PBEsol run on Ta2Nb5 (R-3m) finished: N(E) within ~0.2 eV of E_F = 1.429 states/eV per atom, Voigt–Reuss–Hill shear modulus = 43.12 GPa, modulus of elasticity (Hill average) = 120.2 GPa, C11 = 241.8 GPa, C12 = 159.2 GPa, C13 = 164.6 GPa
HSE06 run on NbPt2Ni (I-4m2) finished: cell volume per atom = 14.4 Å3/atom
r2SCAN run on delafossite CuAlO2 (R-3m), -1% biaxial strain in the (11-20) plane (remark: without LO-TO splitting) finished: top zone-centre optical mode = 799 cm-1; vs measured: unstrained CuAlO2 (rhombohedral delafossite, R-3m): highest zone-centre phonon = 767.2 cm⁻¹ (Raman spectroscopy)
LDA run on CuPt-ordered Ga2PAs finished: cell volume per atom = 21.2 Å3/atom
r2SCAN run on ZrTi2Pt3Si3 (P3m1) finished: computed minimum vertical band gap = 1.635 eV
DD-r2SCANH run on SrCd2TeO6 (R-3) finished: computed minimum vertical band gap = 4.468 eV
WC run on Ba2CdTeO6 (R-3), +2.4% biaxial strain in the (0001) plane finished: computed energy band gap = 1.05 eV; vs measured: unstrained Ba2CdTeO6 (I4/m): band gap = 3.3 eV (powder, diffuse reflectance)
LDA run on Al3P2As (I-4m2) finished: bulk modulus = 84 GPa